First-principles data

O4SiTi (P2) | r2SCAN | lattice constant a 5.244 Å | lattice constant b 9.455 Å | lattice constant c 5.914 Å | density 2.378 g/cm³ | mean distance to the nearest neighbour 1.683 Å | β of the conventional cell 91.08 °
HfS2Se2Sn, freestanding sheet, uniaxial strain of +1% in the sheet plane, transverse to the shortest primitive vector | r2SCAN | lattice constant a 3.713 Å | lattice constant b 6.603 Å | mean distance to the nearest neighbour 2.579 Å | height between the outermost atoms 3.013 Å | shortest distance from S to its first shell of neighbours 2.502 Å | longest distance from S to its first shell of neighbours 2.773 Å
Ga2NP (P-4m2) | PBE | lattice constant a 3.586 Å | lattice constant c 9.866 Å | density 4.827 g/cm³ | mean distance to the nearest neighbour 2.149 Å
Pb2Se3Sn (P-3m1) | PBE | lattice constant a 4.360 Å | lattice constant c 10.69 Å | density 7.267 g/cm³ | mean distance to the nearest neighbour 3.072 Å
Bi2NiRb2 (Cmcm) | PBE | lattice constant a 7.706 Å | lattice constant b 14.79 Å | lattice constant c 6.525 Å
B2 CoAl (Pm-3m) | PBEsol | lattice constant a 2.820 Å | density 6.359 g/cm³ | mean distance to the nearest neighbour 2.443 Å [measured: a = 2.88 Å (β, B2, CsCl type, phase in Co-Al-W alloys), density 6.04 g/cm³]
N2TaW (Pmm2), biaxially strained by +1.5% in the (100) plane | PBE | lattice constant a 2.867 Å | lattice constant b 2.956 Å | lattice constant c 5.118 Å | density 15.04 g/cm³ | mean distance to the nearest neighbour 2.226 Å | shortest distance from W to its first shell of neighbours 2.221 Å
AgCu3Ni2Sn2 (Pmm2) | r2SCAN | lattice constant a 4.011 Å | lattice constant b 4.025 Å | lattice constant c 7.083 Å | density 9.488 g/cm³ | mean distance to the nearest neighbour 2.634 Å | shortest distance from Ag to its first shell of neighbours 2.730 Å
ScSnSe2I (I-4m2) | PBE | lattice constant a 4.491 Å | lattice constant c 16.95 Å | density 4.358 g/cm³ | mean distance to the nearest neighbour 2.781 Å | shortest distance from Sc to its first shell of neighbours 2.605 Å | longest distance from Sc to its first shell of neighbours 2.605 Å
HfNTi (Cmmm) | PBEsol | lattice constant a 6.951 Å | lattice constant b 7.489 Å | lattice constant c 3.121 Å | density 9.827 g/cm³ | mean distance to the nearest neighbour 2.119 Å | shortest distance from Hf to its first shell of neighbours 2.184 Å
CCrP (R-3m) | rev-vdW-DF2 | lattice constant a 2.633 Å | lattice constant c 32.64 Å | density 4.829 g/cm³ | mean distance to the nearest neighbour 2.062 Å
C5Si3Ta2 (I-4m2), biaxially strained by +1.6% in the (001) plane | PBEsol | lattice constant a 3.237 Å | lattice constant c 22.99 Å | density 6.979 g/cm³ | mean distance to the nearest neighbour 1.955 Å | shortest distance from Ta to its first shell of neighbours 2.067 Å | longest distance from Ta to its first shell of neighbours 2.078 Å
Ge2Se3Sn2Te (P4/mmm), under 2 GPa | r2SCAN | lattice constant a 5.845 Å | lattice constant c 5.902 Å | density 6.154 g/cm³ | mean distance to the nearest neighbour 2.923 Å | shortest distance from Se to its first shell of neighbours 2.923 Å | longest distance from Se to its first shell of neighbours 2.951 Å
rock-salt BiHo | PBEsol (remark: not the ground state) | lattice constant a 6.263 Å | density 10.11 g/cm³ | mean distance to the nearest neighbour 3.132 Å [measured: a = 6.225 Å (powder X-ray diffraction at room temperature)]
Mg2Cd3Zn3O8 (P3m1), +1.2% biaxial strain in the (11-20) plane | PBEsol | lattice constant a 3.373 Å | lattice constant c 22.31 Å | density 5.437 g/cm³ | mean distance to the nearest neighbour 2.010 Å | shortest distance from Cd to its first shell of neighbours 2.156 Å | longest distance from Cd to its first shell of neighbours 2.216 Å
Ca4Mn2O7 (Cmce) | PBE+U | lattice constant a 12.32 Å | lattice constant b 5.408 Å | lattice constant c 10.09 Å
AlMo2W (P2/m) | r2SCAN | lattice constant a 2.711 Å | lattice constant b 4.398 Å | lattice constant c 5.313 Å | density 10.77 g/cm³ | mean distance to the nearest neighbour 2.668 Å | β of the conventional cell 101.5 °
Ge5Si (Imm2), uniaxial strain ε = -3% along [100] | PBEsol | lattice constant a 3.873 Å | lattice constant b 11.98 Å | lattice constant c 5.699 Å | density 4.912 g/cm³ | mean distance to the nearest neighbour 2.409 Å | shortest distance from Si to its first shell of neighbours 2.393 Å
Ni4GeSi3 (R3) | LDA | lattice constant a 6.311 Å | lattice constant c 7.833 Å | density 7.221 g/cm³ | mean distance to the nearest neighbour 2.343 Å
double perovskite BaLaMn2O6, AFM, alternating (001) planes | PBE | lattice constant a 3.973 Å | lattice constant c 7.719 Å | density 6.571 g/cm³ | mean distance to the nearest neighbour 2.113 Å
HfO8TiZr2 (Cm), biaxially strained by +1.5% in the (010) plane | r2SCAN | lattice constant a 11.28 Å | lattice constant b 3.911 Å | lattice constant c 8.005 Å | density 5.397 g/cm³ | mean distance to the nearest neighbour 2.017 Å | shortest distance from Ti to its first shell of neighbours 1.950 Å
Bi2GeSb2Te7 (P-3m1), biaxially strained by +0.5% in the (0001) plane | rev-vdW-DF2 | lattice constant a 4.369 Å | lattice constant c 23.62 Å | density 6.920 g/cm³ | mean distance to the nearest neighbour 3.065 Å | shortest distance from Sb to its first shell of neighbours 3.036 Å | longest distance from Sb to its first shell of neighbours 3.205 Å
AlBi2O6Ti (P4/mmm), under 6 GPa | PBE | lattice constant a 3.856 Å | lattice constant c 7.685 Å | density 8.556 g/cm³ | mean distance to the nearest neighbour 2.054 Å | shortest distance from Bi to its first shell of neighbours 2.644 Å | longest distance from Bi to its first shell of neighbours 2.802 Å
CN6Ti7 (R-3m), uniaxial strain ε = -3.6% along [1-100] | r2SCAN | lattice constant a 2.928 Å | lattice constant c 51.97 Å | density 5.449 g/cm³ | mean distance to the nearest neighbour 2.082 Å | shortest distance from C to its first shell of neighbours 2.087 Å | longest distance from C to its first shell of neighbours 2.118 Å
Co3Cu4Ni (C2) | PBEsol | lattice constant a 4.983 Å | lattice constant b 9.896 Å | lattice constant c 4.309 Å | density 9.372 g/cm³ | mean distance to the nearest neighbour 2.455 Å | β of the conventional cell 125.3 °
Bi2O2Se (I4/mmm), -0.75% uniaxial strain along [001] | PBE | lattice constant a 3.930 Å | lattice constant c 12.30 Å | density 9.248 g/cm³ | mean distance to the nearest neighbour 2.534 Å | shortest distance from Bi to its first shell of neighbours 2.340 Å | longest distance from Bi to its first shell of neighbours 2.340 Å [measured: unstrained Bi2O2Se (body-centred tetragonal layered, I4/mmm): a = 3.89 Å (X-ray diffraction)]
InGaS2 (P-6m2) | PBE+D3(BJ) | lattice constant a 3.728 Å | lattice constant c 15.72 Å | density 4.364 g/cm³ | mean distance to the nearest neighbour 2.441 Å
Ag5CuSn2 (Pm) | PBEsol | lattice constant a 5.066 Å | lattice constant b 4.685 Å | lattice constant c 5.894 Å | density 9.976 g/cm³ | mean distance to the nearest neighbour 2.850 Å | β of the conventional cell 90.38 °
ordered W0.25Mo0.75S2, freestanding sheet | r2SCAN | lattice constant a 3.183 Å | lattice constant b 11.03 Å | mean distance to the nearest neighbour 2.405 Å | height between the outermost atoms 3.112 Å | shortest distance from W to its first shell of neighbours 2.402 Å | longest distance from W to its first shell of neighbours 2.408 Å
Cu4PtNi2Al (R-3m), at 6 GPa | PBEsol | lattice constant a 4.021 Å | lattice constant c 19.76 Å | density 10.69 g/cm³ | mean distance to the nearest neighbour 2.430 Å | shortest distance from Pt to its first shell of neighbours 2.486 Å | longest distance from Pt to its first shell of neighbours 2.511 Å
HfSi4V3 (Pmm2), biaxially strained by -1% in the (100) plane | PBE | lattice constant a 3.210 Å | lattice constant b 7.792 Å | lattice constant c 4.599 Å | density 6.405 g/cm³ | mean distance to the nearest neighbour 2.546 Å | shortest distance from V to its first shell of neighbours 2.498 Å
MoSTe (R3m), biaxially strained by +2.4% in the (0001) plane | PBE+D3(BJ) | lattice constant a 3.404 Å | lattice constant c 18.67 Å | density 6.798 g/cm³ | mean distance to the nearest neighbour 2.533 Å | shortest distance from S to its first shell of neighbours 2.437 Å | longest distance from S to its first shell of neighbours 2.437 Å